Q: What does DFT (r2SCAN) give for CmIrAl (Pnma)?
A: The theoretical band-gap energy is 0.00 eV.

Q: What does hybrid DFT (HSE06) give for KSi3AsSe5 (P1)?
A: The theoretical band-gap energy is 2.50 eV.

Task: estimate the HSEsol result for Li2BeCl4 (I-42m).
Answer: theoretical band-gap energy 7.38 eV

Q: What does DFT-PBE give for CsTl2HgCl5 (I4/mcm)?
A: The theoretical band-gap energy is 2.16 eV.

Task: estimate the DFT (r2SCAN) result for Rb2CuF5 (P4/mmm).
Answer: theoretical band-gap energy 1.36 eV

Task: estimate the hybrid DFT (HSE06) result for NaAl3P2Se2 (P-4m2).
Answer: theoretical band-gap energy 2.60 eV

Q: What does hybrid DFT (HSE06) give for AlHfO2N (Pnma)?
A: The theoretical band-gap energy is 5.40 eV.

Task: estimate the hybrid DFT (HSE06) result for tetragonal ZrOS (P4/nmm).
Answer: theoretical band-gap energy 1.60 eV

Q: What does DFT (r2SCAN) give for TiVO4 (Pnc2)?
A: The theoretical band-gap energy is 0.00 eV.

In the lab, La4O4Se3 (Amm2) shows an optical gap of 1.9 eV (roughly, at an unstated temperature, by diffuse reflectance).
Q: What does hybrid DFT (HSE06) give for La4O4Se3 (Amm2)?
A: The theoretical band-gap energy is 2.24 eV.

Task: estimate the r2SCAN+rVV10 result for hexagonal-diamond Ge.
Answer: theoretical band-gap energy 0.10 eV

Q: What does hybrid DFT (HSE06) give for antifluorite K2Te?
A: The theoretical band-gap energy is 2.93 eV.

Q: What does hybrid DFT (HSE06) give for K2Ca2OTe2 (I4/mmm)?
A: The theoretical band-gap energy is 3.88 eV.

Q: What does GW (G₀W₀@r2SCAN) give for TlGaO2 (I-42d) (start: r²SCAN)?
A: The theoretical band-gap energy is 3.97 eV.

Q: What does DFT (r2SCAN) give for Ra2LaBiO6 (C2/m)?
A: The theoretical band-gap energy is 2.65 eV.

Task: estimate the DFT (r2SCAN) result for Mn7TaO12 (Im-3).
Answer: theoretical band-gap energy 0.00 eV

In the lab, As2O3 (monoclinic, P21/c) shows a band gap of 4.0 eV.
Task: estimate the hybrid DFT (HSE06) result for As2O3 (Cc).
Answer: theoretical band-gap energy 5.08 eV

Q: What does r2SCAN+U give for V4O7F (Cm)?
A: The theoretical band-gap energy is 0.42 eV.

Task: estimate the DFT (r2SCAN) result for LiAgV2O6 (C2) (spin-unpolarized).
Answer: theoretical band-gap energy 1.98 eV

Q: What does hybrid DFT (HSE06) give for Li3AlS3 (C2/m)?
A: The theoretical band-gap energy is 4.60 eV.

Q: What does DFT (r2SCAN) give for Mo2FeB2 (Immm)?
A: The theoretical band-gap energy is 0.00 eV.

Task: estimate the HSEsol result for SrCuScSe3 (P2_1/m).
Answer: theoretical band-gap energy 1.23 eV

Task: estimate the HSEsol result for Sr2P2Se6 (P21/c).
Answer: theoretical band-gap energy 3.16 eV

Task: estimate the r2SCANh result for Sr2BeH6 (Fm-3m).
Answer: theoretical band-gap energy 2.92 eV

Q: What does DFT (r2SCAN) give for Al5MoN4 (P3m1) (spin-unpolarized)?
A: The theoretical band-gap energy is 0.00 eV.

Q: What does DFT (r2SCAN) give for Rb2NaHoF6 (I4/m) (remark: 4f levels left out)?
A: The theoretical band-gap energy is 7.64 eV.

Task: estimate the DFT (r2SCAN) result for RbCuZnS2 (I-4m2).
Answer: theoretical band-gap energy 1.64 eV

Q: What does hybrid DFT (HSE06) give for Li2CaZrF8 (I-4)?
A: The theoretical band-gap energy is 8.61 eV.

Experimentally, Ca3V2O8 (R3c) has an optical gap of 3.5 eV (fundamental absorption boundary, optical absorption).
Task: estimate the hybrid DFT (HSE06) result for Ca3V2O8 (C2/m).
Answer: theoretical band-gap energy 5.09 eV

Experiment gives CdSiAs2 (I-42d) a band gap of 1.6 eV.
Q: What does r2SCAN+rVV10 give for CdSiAs2 (P-4m2)?
A: The theoretical band-gap energy is 0.00 eV.

Task: estimate the DFT (r2SCAN) result for CsRb2(BF4)F2 (P-4m2).
Answer: theoretical band-gap energy 4.77 eV

Experimentally, PbO (α-PbO litharge, tetragonal, P4/nmm) has a band gap of 1.92 eV.
Q: What does r2SCAN+rVV10 give for PbO (Pmn2_1)?
A: The theoretical band-gap energy is 2.08 eV.